DFT results

We ran HSE06@PBE on monoclinic Ag2CO3 (space group P2_1/m, No. 11) (-2.4% uniaxial strain parallel to [010]) and found that its calculated minimum direct band gap is 2.642 eV.
When tetragonal LaYAl2O6 (space group P4/mmm, No. 123) (at a pressure of 10 GPa) is calculated with PBEsol, the cell volume per atom is 10 Å³ per atom.
When hcp Re (space group P6_3/mmc, No. 194) (+1.6% uniaxial strain parallel to [1-100]) is calculated with EAM (force field), the energy relative to the unstrained structure is 5.177 meV per atom and the uniaxial tensile stress (negative in compression) is 7.117 GPa.
When monoclinic Zn2SnSiO6 (space group P2_1/c, No. 14) is calculated with SevenNet-0 (machine-learned potential), the bulk modulus B0 is 198 GPa.
We ran PBEsol on orthorhombic CdZrNi2In (space group Cmmm, No. 65) (+1% uniaxial strain parallel to [001]) and found that its largest Cd–ligand distance in the first coordination shell is 2.730 Å.
As measured, Ru (P63/mmc) at ambient pressure has a volume of 13.55 Å³/atom (diffraction). We ran EAM (force field) on hexagonal close-packed Ru (at a pressure of 8 GPa) and found that its cell volume per atom is 13 Å³ per atom.
We ran PET-OMAD-S+D3(BJ) (machine-learned potential) on trigonal In4Se3S (space group P3m1, No. 156) and found that its cell volume per atom is 27 Å³ per atom.
When tetragonal GeBiSbS4 (space group I-4m2, No. 119) is calculated with LDA, the E_form is -0.2 eV atom⁻¹.
When trigonal CdAl2 (space group P-3m1, No. 164) is calculated with LDA (remark: without LO-TO splitting), the highest phonon wavenumber at q = 0 (without LO–TO splitting) is 269 cm⁻¹.
We ran PBEsol on rhombohedral Li2TaSbO6 (space group R3, No. 146) (biaxially strained by -1.2% in the (11-20) plane) (remark: doubtful) and found that its direction-averaged hole mass mh (harmonic mean) is 1.964 m_e.
When tetragonal In5PAs4 (space group I-4m2, No. 119) is calculated with r²SCAN, the calculated VBM–CBM gap is 0.3 eV.
We ran GFN1-xTB (tight binding) on cubic GaPt7 (space group Fm-3m, No. 225) and found that its bulk modulus B0 is 184 GPa.